We ran DFT (PBEsol) on ordered Sn0.5Ge0.5 (R-3m, rhombohedral) (-1.5% biaxial strain parallel to (11-20)) and found that its average DOS within approximately ±0.2 eV of the Fermi level is 0.183 states/eV per atom, its ⟨vF⟩ is 4.817 10⁵ m/s, its elastic strain energy is 3.880 meV/atom and its average in-plane normal stress (+ tensile, − compressive) is -1.354 GPa.
We ran DFT (PBE) on MgZn5O6 (P3m1, trigonal) (+2% biaxial strain parallel to (0001)) and found that its elastic strain energy is 6.106 meV/atom and its average in-plane normal stress (+ tensile, − compressive) is 3.917 GPa.
We ran HSE06@PBE on ordered In1.5Al0.5O3 (R3, rhombohedral) (+1.6% biaxial strain parallel to (0001)) and found that its calculated energy gap is 2.86 eV.
When herzenbergite (SnS) (ε_biax = +3% in the (100) plane, all other strains zero) is calculated with rev-vdW-DF2, the elastic strain energy is 11.37 meV/atom and the average in-plane normal stress (+ tensile, − compressive) is 2.341 GPa.
When a 2D sheet of InSbSeTe2 is calculated with TPSS (remark: doubtful: it includes the strain energy of another functional's geometry), the E_f is -0.28 eV/atom.
We ran AM05 on ordered Ge0.4Sn0.6O2 (Cmmm, orthorhombic) and found that its directional harmonic mean hole mass ⟨1/mh*⟩⁻¹ is 1.474 m₀.
We ran DFT (r2SCAN) on fcc Co and found that its average DOS within approximately ±0.2 eV of the Fermi level is 0.646 states/eV per atom, its ⟨vF⟩ is 5.414 10⁵ m/s, its spin polarization near the Fermi level is -61.06 %, its VRH shear modulus G is 110.8 GPa, its isotropic Young's modulus in the Voigt–Reuss–Hill (VRH) scheme is 283.7 GPa and its elastic modulus C11 is 291.6 GPa. When it is measured, the Young's modulus is 199.7 GPa (β (fcc), 298 K) and the C11 is 225 GPa (298 K). When Co (P63/mmc) is measured, the shear modulus is 80 GPa (298 K).
We ran DFT (r2SCAN) on Ga3Zn (Pm-3m) and found that its average DOS within approximately ±0.2 eV of the Fermi level is 0.297 states/eV per atom and its ⟨vF⟩ is 16.50 10⁵ m/s.
When Pd2Ge (P63/mmc, hexagonal) is calculated with revTPSS, the calculated energy gap is 0.00 eV.
When ordered W0.5Mo0.5Si2 (C2/m, monoclinic) ([001], [010] shear strain component = +4.5%) is calculated with DFT-LDA, the nearest-neighbor distance averaged over all atoms is 2.545 Å, the shortest center-to-vertex distance in the Mo coordination polyhedron is 2.544 Å and the maximum first-shell bond length around molybdenum is 2.635 Å.
When Ba2ZrTiO6 (P4/mmm) is calculated with DFT (PBE), the atomic volume is 14.0 Å3/atom.
We ran DFT (PBEsol) on Pb2SnTiO6 (Fm-3m, cubic) (-1.5% biaxial strain parallel to (001)) and found that its calculated minimum direct band gap is 2.492 eV.
We ran MACE-MPA-0 (machine-learned potential) on Sc5AlN6 (R3, rhombohedral) (remark: doubtful; without LO-TO splitting) and found that its maximum zone-center phonon frequency (no LO-TO splitting) is 559 cm-1.
When ordered Si0.5Ge0.5 (Cm, monoclinic) (+1.6% biaxial strain parallel to (001)) is calculated with Tersoff (force field), the atomic volume is 21.8 Å3/atom.
We ran DFT (r2SCAN) on SnGeSe4 (Cmmm) and found that its atomic volume is 25.8 Å3/atom.
We ran DFT (PBE) on MgEu (Pm-3m, cubic) and found that its atomic volume is 32.0 Å3/atom.
We ran DFT (PBE) on LiY3Pd2Zn2 (R-3m, rhombohedral) (at the lattice parameters of LiY3Pd2Cd2) and found that its average DOS within approximately ±0.2 eV of the Fermi level is 0.825 states/eV per atom.
When ZrTiSi2 (Pmc21) is calculated with LAK (remark: doubtful: it includes the strain energy of another functional's geometry), the E_f is -0.77 eV/atom.
We ran LDA (VWN) on Ba2RuNbO6 (P4/mmm) (-1.5% biaxial strain in the (110) plane) and found that its average DOS within approximately ±0.2 eV of the Fermi level is 0.455 states/eV per atom and its maximum local spin moment is 0.001 μB.
We ran r2SCAN+rVV10 on TiPtS2Se2 (P2/m) (remark: doubtful: it includes the strain energy of another functional's geometry) and found that its E_f is -0.88 eV/atom.
We ran DFT (PBE) on ordered HgSe0.25Te0.75 (P-43m, cubic) (-3.6% strain along [111], no Poisson relaxation) (remark: without LO-TO splitting) and found that its maximum zone-center phonon frequency (no LO-TO splitting) is 149 cm-1.
We ran PET-MAD-S 1.6 (machine-learned potential) on AlTaO4 (I-4m2, tetragonal) (-1% biaxial strain parallel to (001)) and found that its atomic volume is 11.3 Å3/atom. As measured, unstrained AlTaO4 (C2/m) has a volume of 11.73 Å³/atom (diffraction).
When NiPt (Pm-3m, cubic) (at the lattice parameters of NiHg) is calculated with DFT (PBE), the average DOS within approximately ±0.2 eV of the Fermi level is 1.579 states/eV per atom, the spin polarization near the Fermi level is -77.22 % and the maximum local spin moment is 0.936 μB. As measured, unstrained Ni0.5Pt0.5 (alloy, Fm-3m) has an ordered moment of 0.28 μB (for Ni, magnetic diffuse neutron scattering).
We ran PET-OMAD-S (machine-learned potential) on PbGe (P63mc, hexagonal) (-0.75% biaxial strain parallel to (11-20)) and found that its atomic volume is 31.4 Å3/atom.
When NaCl-type YAs (at 4.5 GPa) is calculated with DFT (r2SCAN), the average DOS within approximately ±0.2 eV of the Fermi level is 0.086 states/eV per atom.
We ran DFT (PBE) on Ta3VO10 (Pm, monoclinic) (under uniaxial strain of +2% in the [100] direction) and found that its atomic volume is 13.9 Å3/atom.
We ran r2SCAN+rVV10 on Ag4In (P-6m2, hexagonal) and found that its atomic volume is 18.2 Å3/atom.
We ran CHGNet 0.3.0 (machine-learned potential) on MoCrSi2 (P21, monoclinic) (+1.6% biaxial strain parallel to (100)) and found that its atomic volume is 13.6 Å3/atom.
We ran DFT (PBE) on α-NiS ([11-20], [1-100] shear strain component = +3.6%) and found that its average DOS within approximately ±0.2 eV of the Fermi level is 0.652 states/eV per atom, its ⟨vF⟩ is 3.267 10⁵ m/s, its elastic strain energy is 0.949 meV/atom and its stress in shear is 0.703 GPa.
We ran LDA (VWN) on CrNbCN (R3m, rhombohedral) and found that its maximum local spin moment is 1.693 μB.
When Fe5Co4Ni (Cmmm) is calculated with RPBE, the net spin moment is 2.15 μ_B/atom. When Fe5Co4Ni (alloy, Im-3m) is measured, the saturation moment per atom is 2.126 μB (300 K, VSM saturation at room temperature).
We ran DFT-LDA on AlGaSe3 (R32, rhombohedral) and found that its elastic modulus C44 is 27.51 GPa, its isotropic Poisson ratio (VRH) is 0.314, its polycrystalline longitudinal sound velocity is 4.819 km s⁻¹, its polycrystalline transverse sound velocity is 2.512 km s⁻¹ and its θD from the mean sound velocity is 305.4 K.